Computed values

Crystal & Space group & System & experimental value & Theory & Remark & Result \\
\hline
tetragonal intermetallic NbPd2Zn3 & #99 & - & - & DFT-HSE06 & - & density of states within about 0.2 eV of the Fermi energy 0.345 states/eV per atom \\
cubic Ca2AgSi (calcium silver silicide) & #225 & - & - & DFT-r2SCAN & without LO-TO splitting & highest Γ-point phonon frequency 218 cm⁻¹ \\
YSc3O8 & Cm & -1.6% biaxial strain in the (010) plane & - & DFT-r2SCAN & - & maximum first-shell Sc–neighbour separation r_max 2.296 Å; εzz (z normal to the (010) plane) 1.858 % \\
hexagonal TiMoAlN (titanium molybdenum aluminum nitride) & #187 & - & - & PET-MAD-S 1.6 (machine-learned potential) & - & softest optical mode frequency at q = 0 (negative if unstable) 76.69 cm⁻¹ \\
orthorhombic In3VO4Cl4 & #42 & - & - & rev-vdW-DF2+U & - & net magnetization 0.17 μB/atom \\
rock salt cadmium selenide & - & - & CdSe (P63mc): volume 28.05 Å³/atom (diffraction) & HSE03 & - & average volume per atom 23.1 Å³ per atom \\
tetragonal intermetallic In2PdNi & #123 & shear strain of +4.5% between the [001] and [100] directions & - & DFT-PBEsol & - & calculated VBM–CBM gap 0.00 eV \\
monoclinic CsK2InCl4 (cesium potassium indium chloride) & #10 & - & - & HSE06+BSE & - & Eb (lowest direct exciton) 1.069 eV; lowest bright exciton energy 3.373 eV; 589 nm refractive index with excitonic contributions included 1.979 \\